The (101) surface of ordered Ba0.5Sr0.5Cl2 (P4/mmm, no. 123) (4.1 Å thick layer) was studied in GGA-PBEsol, where its mean NN distance equals 3.035 Å, its slab thickness d between the centres of the outermost atoms equals 2.213 Å and its min. internuclear distance equals 2.993 Å.

Within GGA-PBE, the (10-10) surface of ordered Mg0.5Zn0.5O (R-3m, no. 166) (5.3 Å thick layer) is found to have a valence band maximum below the vacuum level of 4.84 eV.

Within HSE06@PBE, the (100) surface of RbLiS (P4/nmm) (8.7 Å film) is found to have a calculated bandgap of 3.08 eV.

Within GGA-PBE, Ga2AlAs2Sb (P3m1, no. 156) is found to have a volume of 25.8 Å³/atom.

The (100) surface of HfO2 (P42/nmc) (7.1 Å film) was studied in GGA-PBEsol, where its valence band maximum below the vacuum level equals 5.79 eV.

Within PET-OMat-S (machine-learned potential), the (010) surface of Sr3P4 (Fdd2, no. 43) (8.6 Å thick layer) is found to have a surface energy γ of 0.48 J/m^2.

Th2Al (I4/mcm, no. 140) was studied in GGA-PBEsol, where its lowest optical-branch frequency at the BZ center (negative for an imaginary mode) equals 71.48 cm^-1.

Within LDA (VWN), 2H-tungsten diselenide ((0001) biaxial strain, ε∥ = +1%) is found to have a calculated width of the largest electronic gap close to EF of 0.807 eV and a calculated energy gap between occupied and unoccupied states of 0.807 eV. When unstrained WSe2 (P63/mmc) is measured, the band gap is 1.2 eV (indirect).

Na3LiCr2O8 (Amm2, no. 38) was studied in GGA-PBEsol, where its volume equals 13.2 Å³/atom.

Within vdW-DF2, MoO2Br2 (molybdenum dibromide dioxide) (Cc, no. 9) is found to have a volume of 24.0 Å³/atom.

The (11-20) surface of ordered Sc0.75In0.25N (R-3m, no. 166) (4.9 Å thick layer) was studied in optB88-vdW (remark: doubtful: it includes the strain energy of another functional's geometry), where its surface energy γ equals 2.78 J/m^2.

MnIrGe2 (P6/mmm) was studied in MACE-MPA-0 (machine-learned potential), where its volume equals 16.3 Å³/atom.

Within r2SCAN+rVV10, a neutral In vacancy in a sheet of InGaSeTe (36-atom cell) (remark: doubtful) is found to have a workfunction of 5.26 eV.

Within GGA-PBE, the (100) surface of Sc4YN5 (C2/m, no. 12) (18.8 Å thick layer) is found to have an electron affinity (EA) of 3.51 eV.

The (110) surface of PdSe2 (palladium diselenide) (Pa-3, no. 205) (6.6 Å thick layer) was studied in DFT-LDA, where its workfunction equals 5.27 eV. Measurements on PdSe2 (puckered pentagonal layered, Pbca) find a work function of 4.88 eV (film, 20 layers, Kelvin probe force microscopy).

ordered MgS0.5Te0.5 (Cm, no. 8) (at a (11-20) biaxial strain of +2.4%, indices referred to the ordered structure's axes) was studied in GGA-PBE, where its calculated width of the largest electronic gap close to EF equals 1.210 eV and its calculated energy gap between occupied and unoccupied states equals 1.210 eV.

Within GGA-PBEsol, SrMgSe2 (R-3m, no. 166) (-1.5% biaxial strain in the (0001) plane ({111} of the parent cubic lattice)) is found to have a lattice parameter a of 4.063 Å and a c of 20.36 Å.

Within LAK, a neutral vacant barium site in BaSrTi2O6 (BST50) (P4mm, no. 99) (40 atoms per supercell) (remark: doubtful) is found to have a total magnetic moment per cell of 2 Bohr magnetons.

HfNb2CN2 (Imm2) was studied in PET-OMat-S (machine-learned potential), where its volume equals 11.5 Å³/atom.

The (100) surface of VNbO4 (I-4m2, no. 119) (3.9 Å thick layer) was studied in r2SCAN meta-GGA (remark: doubtful: it includes the strain energy of another functional's geometry), where its surface energy γ equals 0.67 J/m^2.

Within optB86b-vdW, a neutral Ru-on-Te antisite in RuTe2 (Pa-3) (24-atom cell, Te-rich) (remark: doubtful: it includes the strain energy of another functional's geometry) is found to have an E_f of 4.51 eV.

The (010) surface of Ga2Al3NP4 (Cm) (7.4 Å film) was studied in HSE06@PBE, where its electron affinity (EA) equals 3.79 eV.

Cd3F2Cl4 (I4/mmm, no. 139) was studied in r2SCAN meta-GGA, where its formation enthalpy equals -1.59 eV atom⁻¹.

Within r2SCAN+rVV10, the (001) surface of MgPb (C2/m, no. 12) (10.7 Å thick layer) is found to have a workfunction of 3.92 eV.